DFT results

GFN1-xTB (tight binding) predicts that monoclinic Ge₁₁Si in No. 8 (remark: without LO-TO splitting) has a highest zone-center phonon frequency of 307 cm⁻¹.
Measurements on Li2S (Fm-3m) find a highest zone-centre phonon of 373 cm⁻¹ (powder, Raman spectroscopy). LDA gives antifluorite lithium sulphide in No. 225 (remark: without LO-TO splitting) a highest zone-center phonon frequency of 400 cm⁻¹.
PBEsol gives NbGa3 in I4/mmm (remark: without LO-TO splitting) a highest zone-center phonon frequency of 251 cm⁻¹.
PET-OMat-S (machine-learned potential) gives orthorhombic CoCu in No. 59 (remark: without LO-TO splitting) a highest zone-center phonon frequency of 266 cm⁻¹.
PBEsol predicts that tetragonal SrLaScO₄ in No. 107 (remark: without LO-TO splitting) has a highest zone-center phonon frequency of 628 cm⁻¹.
PET-OMat-S (machine-learned potential) predicts that tetragonal Cs₂Sn₂Cl₃Br₃ in No. 115 (remark: without LO-TO splitting) has a highest zone-center phonon frequency of 183 cm⁻¹.
LDA predicts that GeBi2In2S7 in P-3m1 (remark: without LO-TO splitting) has a highest zone-center phonon frequency of 284 cm⁻¹.
SevenNet-0 (machine-learned potential) predicts that tetragonal KScZr₂O₆ in No. 121 (remark: without LO-TO splitting) has a highest zone-center phonon frequency of 780 cm⁻¹.
Experiment gives unstrained AlSb (F-43m) a highest zone-centre phonon of 319 cm⁻¹ (infrared reststrahlen reflectivity). PBEsol predicts that wurtzite aluminum antimonide ((101̄0) biaxial strain, ε = -2.25%) (remark: without LO-TO splitting) has a highest zone-center phonon frequency of 334 cm⁻¹.
PBE predicts that cubic Ge₂HfTiO₆ in No. 225 (remark: without LO-TO splitting) has a highest zone-center phonon frequency of 869 cm⁻¹.
PBEsol predicts that tetragonal MgCdTe₂ in No. 122 (remark: without LO-TO splitting) has a highest zone-center phonon frequency of 255 cm⁻¹.
PBEsol predicts that tetragonal K₂HgO₂ in No. 139 (ε_[110] = +0.5%, uniaxial) (remark: without LO-TO splitting) has a highest zone-center phonon frequency of 616 cm⁻¹.
PBE gives rhombohedral NiZnSe₂ in No. 166 ((0001) biaxial strain, ε = -2.4%) (remark: without LO-TO splitting) a highest zone-center phonon frequency of 209 cm⁻¹.
PBEsol predicts that ruthenium metal (Ru) (at 8 GPa) (remark: without LO-TO splitting) has a highest zone-center phonon frequency of 283 cm⁻¹.
MACE-MPA-0 (machine-learned potential) gives tetragonal Hf₂WSiO₈ in No. 119 (remark: without LO-TO splitting) a highest zone-center phonon frequency of 900 cm⁻¹.
rev-vdW-DF2 gives orthorhombic SnGeO₄ in No. 65 (at 5 GPa) (remark: without LO-TO splitting) a highest zone-center phonon frequency of 759 cm⁻¹.
PBEsol gives hexagonal VAl in No. 187 (remark: without LO-TO splitting) a highest zone-center phonon frequency of 369 cm⁻¹.
PET-OMat-S (machine-learned potential) predicts that tetragonal CoRhAl₂ in No. 123 (remark: without LO-TO splitting) has a highest zone-center phonon frequency of 403 cm⁻¹.
MACE-MPA-0+D3(BJ) (machine-learned potential) predicts that cubic BaSnHfTiO₆ in No. 216 (remark: without LO-TO splitting) has a highest zone-center phonon frequency of 787 cm⁻¹.
PET-MAD-S 1.6+D3(BJ) (machine-learned potential) predicts that InBNP in P3m1 (-2.4% biaxial strain in the (0001) plane) (remark: without LO-TO splitting) has a highest zone-center phonon frequency of 916 cm⁻¹.
PET-MAD-S 1.6 (machine-learned potential) gives tetragonal Sn₃C₂Ge in No. 119 (remark: without LO-TO splitting) a highest zone-center phonon frequency of 576 cm⁻¹.
PBEsol predicts that hexagonal NaTlO in No. 186 (under biaxial strain of +1% in the (0001) plane, other dimensions fixed) (remark: without LO-TO splitting) has a highest zone-center phonon frequency of 411 cm⁻¹.
MACE-MPA-0 (machine-learned potential) gives tetragonal TaNiGe in No. 129 (remark: without LO-TO splitting) a highest zone-center phonon frequency of 243 cm⁻¹.
PBEsol predicts that monoclinic CsNa₃S₂ in No. 12 (lattice fixed to that of CsAg₃S₂) (remark: without LO-TO splitting) has a highest zone-center phonon frequency of 319 cm⁻¹.